Calculated properties

| Crystal | Symmetry | System | lab value | Functional | Remark | Result |
|---|---|---|---|---|---|---|
| SrNiAl2(11-20) surface | R3m, No. 160 | 4.2 Å film | - | r²SCAN+rVV10 | doubtful | near-Fermi-level density of states (DOS, window half-width ≈ 0.2 eV) 0.837 states/eV per atom |
| ZrAg4 | - | film, in (001) orientation,, about 14 Å thick ({110} on the underlying cubic axes) | - | HSE12+SOC | - | WF 3.4 eV |
| Na4TlI5(010) surface | Immm, No. 71 | 13.2 Å film | - | HISS+SOC | doubtful: the step to a band edge, which was taken from another method's bands, may not hold here | E_vac − E_CBM 2.3 eV |
| MoRuNi | - | film, in (010) orientation,, about 8 Å thick (on the ordered crystal's own axes) | - | HSE06 | - | WF 4.8 eV |
| Zr4Sn2CN(11-20) surface | P-3m1, No. 164 | 8.3 Å film | - | HSE06 | - | computed bandgap 0.0 eV |
| khatyrkite (Al2Cu) | - | sodium at the aluminum position (Na_Al), 6.25% Na | - | r2SCAN | - | near-Fermi-level density of states (DOS, window half-width ≈ 0.4 eV) 0.329 states/eV per atom |
| CoPd | P2_1/m, No. 11 | - | CoPd (alloy, Fm-3m): saturation moment per atom 1.165 μB (magnetic induction) | r2SCAN | - | magnetization M 1.2 μ_B/atom |
| MoAl5 | R-3c, No. 167 | silicon at the aluminum position (Si_Al) (next to 9 Al and 3 Mo), 1 in 40 | - | PBEsol | - | near-Fermi-level density of states (DOS, window half-width ≈ 0.4 eV) 0.286 states/eV per atom |
| ordered WVS2.5Se1.5 | P3m1, No. 156 | antimony at the tungsten position (Sb_W) (site 2 of 2), 1 in 6 | - | PBEsol+DMFT | - | maximum PM-phase persistent d-shell moment 0.631 Bohr magnetons; instantaneous d-shell moment (maximum over sites) 1.874 Bohr magnetons |
| ordered ZnS0.25Te0.75 | R3m, No. 160 | neutral missing sulfur atom (v_S), 32-atom cell, from the pure elements | - | r²SCAN+SOC | doubtful: it includes the strain energy of another functional's geometry | E_form 3.4 eV |
| ordered Ba0.5Ca0.5RuO4 | R-3, No. 148 | neutral hydrogen interstitial defect (H_i), 36-atom cell | - | r2SCAN | - | maximum change in position of a host atom 1.280 angstrom |
| ordered Hf0.5Zr0.5Sb0.5As0.5 | P6_3mc, No. 186 | neutral missing antimony atom (v_Sb), 32-atom cell | - | r2SCAN | - | average outward movement of the atoms coordinating the defect site 0.048 angstrom; maximum change in position of a host atom 0.072 angstrom |
| CdSn4Se5 | I4/m | (100) surface, 18.6 Å film | - | HSE06 | doubtful: the cells may differ in a second way, such as a distortion that only some of them made, so their differences needn't come from the stated change | computed bandgap 1.0 eV |
| V5Al | Cmmm, No. 65 | - | - | LDA | - | near-Fermi-level density of states (DOS, window half-width ≈ 0.4 eV) 1.115 states/eV per atom |
| Zr3NbCu2 | P4/mmm, No. 123 | - | - | PET-MAD-S 1.6 (machine-learned potential) | - | bulk modulus B 107 GPa |
| Sr3IrO6 | R-3 | S substituting for O (site 1 of 2), 1 in 24 | - | revPBE0 | not the ground state | computed widest gap in the density of states around E_F 2.604 eV; computed HOMO-LUMO gap 2.604 eV; total spin moment m_s of the cell 12 Bohr magnetons; highest spin moment of any atom 1.499 Bohr magnetons |
| HfZr2Se3Te3 | Cm, No. 8 | atomically thin sheet, 2 layers | - | r²SCAN+D3(BJ) | - | computed bandgap 0.0 eV |
| NaBC(11-20) surface | P6_3/mmc, No. 194 | 7.0 Å film | - | r2SCAN | - | E_vac − E_CBM 1.7 eV |
| NbAl2W12 | I4/m, No. 87 | - | - | SevenNet-l3i5 (machine-learned potential) | - | heat of formation 0.0 eV per atom |
| YSI | Pmmn, No. 59 | atomically thin sheet, 2 layers | - | r²SCAN+D3(BJ) | - | ionization potential (IP) 6.9 eV |
| Sn2TeSeO10 | C2, No. 5 | - | - | B3PW91 | - | optical transition energy (median) 10.46 eV |
| Sr2Ni4Ga3Sn | C222, No. 21 | - | - | LDA | - | near-Fermi-level density of states (DOS, window half-width ≈ 0.4 eV) 0.587 states/eV per atom |
| Hf3Co2Au3 | P-62m | (10-10) surface, 18.0 Å film | - | N12 | - | WF 3.6 eV |
| Mg2Rh3In(100) surface | Cmmm, No. 65 | 11.0 Å film | - | BEEF-vdW | - | WF 4.5 eV |